DFT results

Compound & Space group & Case & Method & Remark & Result & expt. \\
\hline
elemental silver (Ag) & - & +1% [001] uniaxial strain & revPBE+D3(BJ) & - & calculated band-gap energy 0.00 eV & unstrained Ag (Fm-3m): band gap 0 eV (a metal, no gap) \\
TiO2 & P3121 & -0.5% uniaxial strain along [0001] & LDA & doubtful & hole eff. mass (directional harmonic avg.) 1.601 mₑ & unstrained TiO2 (anatase, I41/amd): hole mass 0.8 m_e (298 K) \\
CaNbAsO₆ & P312, no. 149 & - & SCAN & - & mean atomic volume 12.5 A^3/atom & - \\
Ni₂GeAs & Pmmn, no. 59 & - & GGA-PBE & - & a-axis length 3.671 Å; cell parameter along the b axis 4.979 Å; unit cell dimension c 6.241 Å & - \\
Ge3Si3N8 & C2 & - & LDA & - & mean atomic volume 10.2 A^3/atom & - \\
barium monoferrite (BaFe2S4) & I4/m & +2% uniaxial strain along [100] & LDA & - & magnetic moment 0.00 μ_B/atom & - \\
In₂B₂N₃P & P3m1, no. 156 & - & r2SCAN+D3(BJ) & - & mean atomic volume 13.2 A^3/atom & - \\
Re2Se4Cl5 & P1 & - & r2SCAN+rVV10 & - & magnetic moment 0.09 μ_B/atom & - \\
MoSTe & - & 2D form, under an in-plane biaxial strain of +3% & PET-MAD-S 1.6 (machine-learned potential) & without LO-TO splitting & maximum zone-center phonon frequency (no LO-TO splitting) 375 cm-1 & - \\
AuNiF₃ & R3̄, no. 148 & - & PBE+U & - & a-axis length 5.168 Å; unit cell dimension c 18.32 Å & - \\
TaPbSe2 & P-6m2 & at 1 GPa & r²SCAN & - & mean atomic volume 24.2 A^3/atom & TaPbSe2 (P-6m2) at ambient pressure: volume 23.96 Å³/atom (diffraction) \\
ordered Sn₀.₅Ge₀.₅Se & P4/mmm, no. 123 & - & PET-OMAD-S (machine-learned potential) & - & mean atomic volume 23.9 A^3/atom & - \\
CrMnTe2 & Pnnm & +1.5% biaxial strain in the (001) plane & LDA & - & a-axis length 5.990 Å; cell parameter along the b axis 6.771 Å; unit cell dimension c 3.801 Å; theoretical density 7.801 g/cc; average nearest-neighbour interatomic distance 2.675 Å; minimum first-shell coordination distance d_min of Te 2.673 Å & - \\
TaSnSe4 & P-3m1 & +3% biaxial strain in the (0001) plane & optB88-vdW & - & near-Fermi-level density of states (DOS, window half-width ≈ 0.2 eV) 0.459 states/eV per atom; strain energy 18.34 meV/atom; average in-plane stress (tensile positive) 3.569 GPa & - \\
NbW₂Mo₂ & Fmmm, no. 69 & -1% equibiaxial strain in (100) & GGA-PBEsol & - & mean atomic volume 15.7 A^3/atom & - \\
Hf3ZrS8 & C2/m & +3% biaxial strain in the (100) plane & PBE+D3(BJ) & doubtful & conduction-band effective mass 0.67 mₑ & - \\
CuAl₂B₆ & C2/m, no. 12 & - & GGA-PBEsol & - & a-axis length 8.253 Å; cell parameter along the b axis 3.004 Å; unit cell dimension c 6.133 Å; theoretical density 4.011 g/cc; average nearest-neighbour interatomic distance 1.932 Å; angle between the a and c axes of the conventional cell 96.83 deg & - \\
ZrSSe & P3̄m1, no. 164 & - & PET-OMat-S+D3(BJ) (machine-learned potential) & - & mean atomic volume 23.1 A^3/atom & - \\
hexagonal lanthanum(III) chloride & P6₃/m, no. 176 & - & HSE06@PBE & - & calculated band-gap energy 6.60 eV & band gap 7.0 eV \\
ordered SnS₀.₅Se₁.₅ & P3̄m1, no. 164 & P3̄m1 chemical order, 12% hetero-pairs & PBE+rVV10L & doubtful: it includes the strain energy of another functional's geometry & ΔHf -0.37 eV/atom & - \\
CsScNb₂O₇ & P4/mmm, no. 123 & - & r²SCAN & - & ΔHf -2.87 eV/atom & - \\
Eu₁₀Ru₆Zn₃Al & R3, no. 146 & - & PBE+U & - & ΔHf 0.10 eV/atom & - \\
SRO (SrRuO₃) & I4/mcm, no. 140 & +1.2% [100] uniaxial strain & MACE-MPA-0 (machine-learned potential) & - & mean atomic volume 12.6 A^3/atom & unstrained SrRuO3 (Pnma): volume 12.08 Å³/atom (diffraction) \\
Ga₄PAs₂Sb & R3m, no. 160 & - & GFN1-xTB (tight binding) & - & lowest zone-centre optic mode frequency (negative when imaginary) 26.24 cm-1 & - \\